First-principles data

Calculations on orthorhombic Pb2Ti2O5 in Pmmm with PBEsol yield an average volume per atom of 13.3 Å3/atom.

Calculations on γ-MgH2 in Pbcn with vdW-DF3-opt2 yield an average volume per atom of 9.9 Å3/atom. Experiment gives MgH2 (P42/mnm) a volume of 10.27 Å³/atom (diffraction).

With HSE06, we obtain for monoclinic Bi4P3Se in Pm (remark: doubtful: it relaxed to a cell whose proportions differ from the given one's by over 8%) an average volume per atom of 26.3 Å3/atom.

With r²SCAN, we obtain for Zn6SSeTe4 in Cm an average volume per atom of 27.0 Å3/atom.

With PBEsol, we obtain for cubic Mn4N in Pm-3m (+0.8% axial strain in the [111] direction) (remark: doubtful) an average volume per atom of 10.1 Å3/atom. In the lab, unstrained Mn4N (Pm-3m) shows a volume of 11.57 Å³/atom (diffraction).

With HSE06, we obtain for monoclinic Al2SSe2 in Cc (-0.5% axial strain in the [001] direction) an average volume per atom of 24.4 Å3/atom.

Calculations on monoclinic Ba2Si3O8 in P21 ((001) in-plane biaxial strain of +0.75%) with r²SCAN yield an average volume per atom of 15.9 Å3/atom. When unstrained Ba2Si3O8 (P21) is measured, the volume is 15.67 Å³/atom (diffraction).

With r²SCAN, we obtain for monoclinic ordered Sb2S0.5Se2.5 in C2/m an average volume per atom of 29.1 Å3/atom.

With r²SCAN, we obtain for Ni4Ru3Al in Pmmm (-1.5% biaxial strain in the (001) plane) an average volume per atom of 11.9 Å3/atom.

With r²SCAN, we obtain for antiperovskite Cu4N an average volume per atom of 11.2 Å3/atom.

Calculations on trigonal InAl5P2As4 in P3m1 ((0001) in-plane biaxial strain of -0.5%) with SevenNet-0 (machine-learned potential) yield an average volume per atom of 23.3 Å3/atom.

With HSE06, we obtain for rhombohedral In2Al5P6As in R3m ((11-20) in-plane biaxial strain of +0.75%) an average volume per atom of 22.4 Å3/atom.

With optB88-vdW, we obtain for CaPbTi2O6 in P4mm an average volume per atom of 12.4 Å3/atom.

Calculations on triclinic HfZr2CrC4 in P-1 (P-1 ordering) with PBEsol yield an average volume per atom of 11.5 Å3/atom.

Calculations on monoclinic CaNiPt3S5O3 in Cm with r2SCAN+rVV10 (remark: not the ground state) yield an average volume per atom of 18.4 Å3/atom.

Calculations on rhombohedral RuZrNbN2 in R3m with PBEsol yield an average volume per atom of 12.2 Å3/atom.

With r2SCAN+D3(BJ), we obtain for monoclinic YLuCl2Br4 in C2 ((001) in-plane biaxial strain of +1.5%) an average volume per atom of 33.6 Å3/atom.

Calculations on trigonal Pt2In3 in P-3m1 (-3% axial strain in the [0001] direction) with PBEsol yield an average volume per atom of 19.6 Å3/atom.

Calculations on trigonal NaAlTe2 in P-3m1 with SevenNet-0+D3(BJ) (machine-learned potential) yield an average volume per atom of 26.3 Å3/atom.

Calculations on rhombohedral Cd5Zn2Se7 in R3m ((0001) in-plane biaxial strain of +0.5%) with Stillinger-Weber (force field) yield an average volume per atom of 26.3 Å3/atom.

Calculations on tetragonal TaRu4 in I4/m with SOGGA11 yield an average volume per atom of 14.6 Å3/atom.

Calculations on orthorhombic PbBi2S4 in Cmcm with PBEsol yield an average volume per atom of 25.4 Å3/atom. When PbBi2S4 (Pnma) is measured, the volume is 25.03 Å³/atom (diffraction).

Calculations on orthorhombic Fe3Co in Immm ((010) in-plane biaxial strain of +3%) with PBEsol yield an average volume per atom of 11.5 Å3/atom.

With MACE-MPA-0 (machine-learned potential), we obtain for orthorhombic MgLuCu2 in Amm2 an average volume per atom of 18.6 Å3/atom.